tetragonal SrHfO3 (I4/mcm), (100) surface, 8.6 Å film
functional: vdW-DF-C09
valence band maximum below the vacuum level: 5.83 eV

Bi2O6Sr (P-31m)
functional: r2SCAN
lattice parameter a: 5.571 Å
c: 5.366 Å
density ρ: 6.925 g/cc
nearest-neighbor distance averaged over all atoms: 2.163 Å
minimum atomic pair distance r_min: 2.113 Å
observed: a = 5.541, c = 5.34 Å (diffraction)

HfS4Zr (P2/m), 2D sheet, 1-layer slab
functional: r2SCAN+D3(BJ)-ATM
E_f: -1.82 eV per atom

Cu2ZnO4 (Fddd), neutral Zn-on-Cu antisite, 28-atom cell, from the pure elements
functional: PBE
remark: doubtful
defect formation enthalpy ΔHf: -0.56 eV

AuCuSnBi (P3m1)
functional: PET-MAD-S 1.6 (machine-learned potential)
remark: without LO-TO splitting
top zone-centre optical mode: 184 1/cm

AuBiPtSn (P3m1)
functional: AM05
cell volume per atom: 22.6 Å³ per atom

Ca2GeSn (Amm2), (010) slab, 7.1 Å thick film
functional: optB88-vdW
electronic density of states near the Fermi level (within about 0.2 eV): 0.508 states/eV per atom

HfS2Se2Zr (P3m1)
functional: HSE06
calculated largest energy gap near the Fermi level: 1.154 eV
calculated energy separation between the highest filled and lowest empty states: 1.154 eV

marcasite-type CuSe2, (010) slab, 9.2 Å thick film
functional: PBEsol
nearest-neighbor distance averaged over all atoms: 2.414 Å
extent of the slab's atomic coordinates along the surface normal: 7.687 Å
minimum atomic pair distance r_min: 2.392 Å

Mg3SSe2 (I-4m2), (100) surface, 6.2 Å film
functional: HSE06@PBE
valence band maximum below the vacuum level: 6.53 eV

CoCu (P-6m2), (11-20) slab, 7.4 Å thick film
functional: PBEsol
electronic density of states near the Fermi level (within about 0.2 eV): 1.132 states/eV per atom
spin polarisation in the vicinity of the Fermi level: -71.90 %
largest local magnetic moment (spin contribution): 1.847 μB

Mo2S3Te (Cm)
functional: LDA
remark: doubtful: it includes the strain energy of another functional's geometry
E_f: -0.86 eV per atom

rhombohedral Sb (R-3m), (11-20) surface, 4.4 Å film
functional: revPBE+D3(BJ)
remark: doubtful: the k-mesh, or the interpolation on it, may be too coarse
work function Φ: 4.05 eV
observed: Sb (rhombohedral, R-3m): work function 4.6 eV

S5Se3Sn4 (P1), S-site P (site 5 of 5), substitution level 1/10
functional: r2SCAN+D3(BJ)
calculated largest energy gap near the Fermi level: 0.265 eV
calculated energy separation between the highest filled and lowest empty states: 0.000 eV
observed: undoped SnS1.25Se0.75 (alloy, P-3m1): optical gap 1.71 eV (300 K, piezoreflectance)

Na2CuO2 (Immm), (010) surface, 9.1 Å film
functional: RPBE
remark: doubtful
surface energy per unit area: 0.66 J/m²

MnNb, thin (010)-oriented layer, around 11 Å thick, {110} surface in the parent cubic setting, substitutional Cr on the outermost Mn sites
functional: PBE
electronic density of states near the Fermi level (within about 0.2 eV): 1.075 states/eV per atom
spin polarisation in the vicinity of the Fermi level: 14.39 %
largest local magnetic moment (spin contribution): 1.706 μB

GeSiW (I4mm), neutral missing Ge atom, 27-atom cell, chemical potentials of the pure elements
functional: PBEsol
defect formation enthalpy ΔHf: 2.11 eV

1T-CrTe2, 2D sheet, 4-layer
functional: rVV10
net magnetization: 0.82 μ_B/atom

AlInN4Sc2 (C2/m)
functional: PET-MAD-S 1.6 (machine-learned potential)
E_f: -1.39 eV per atom

Al4Ga4InN10Y (Pm)
functional: SevenNet-0 (machine-learned potential)
aggregate shear-wave velocity VS: 3.605 km/s
θD from the mean sound velocity: 558.0 K

Sc3GaBAl3N8 (Pm)
functional: WC
remark: doubtful: it includes the strain energy of another functional's geometry
Sc3Ga2Al3N8–Sc3B2Al3N8 mixing energy (Pm endmembers as reference): 38.08 meV/atom

MoS6W2, 2D sheet
functional: HSE03
electron affinity (EA): 4.03 eV

O3SrTi (R3m)
functional: rigid-ion Morse (force field)
remark: doubtful
cell volume per atom: 12.1 Å³ per atom
observed: O3SrTi (Pm-3m): volume 11.85 Å³/atom (diffraction)

Si6Ge3CSn2 (Cm)
functional: rev-vdW-DF2
remark: doubtful
electronic density of states near the Fermi level (within about 0.4 eV): 0.117 states/eV per atom

GeSi3Ti4 (Fmmm), neutral Ge on the Ti site (site 2 of 2), 32-atom cell, chemical potentials of the pure elements
functional: MACE-MPA-0 (machine-learned potential)
defect formation enthalpy ΔHf: 1.58 eV

Ga2SSe, neutral Se on the Ga site (next to 1 Ga, 1 S and 2 Se) in a sheet, 36-atom supercell
functional: HSE06@PBE
remark: doubtful
electron affinity (EA): 5.22 eV

Cl2Zr, 2D sheet
functional: GLLB-SC
calculated bandgap: 1.77 eV

LaSi2TaO8 (I-4m2), (100) surface, 10.3 Å film
functional: HSE06@PBE
calculated bandgap: 4.94 eV

ClK (Pm-3m), K-site Ba, substitution level 1/16
functional: PBEsol
net spin magnetisation per cell: 0.926 μB
largest local magnetic moment (spin contribution): 0.459 μB

CdCl2 (R-3m), sheet, 3 layers
functional: PBE+D3(BJ)
nearest-neighbor distance averaged over all atoms: 2.656 Å
thickness excluding van der Waals radii: 14.69 Å
mean layer spacing: 5.887 Å

C5Ta2Zr3 (C2/m), neutral missing Zr atom (site 2 of 2), 30-atom supercell
functional: r2SCAN
average nearest-neighbor outward relaxation at the defect site: 0.081 Å
largest displacement magnitude among host-lattice atoms: 0.082 Å

Al3GaIn2Se3Te3, 2D sheet
functional: revPBE
remark: doubtful
valence band maximum below the vacuum level: 5.10 eV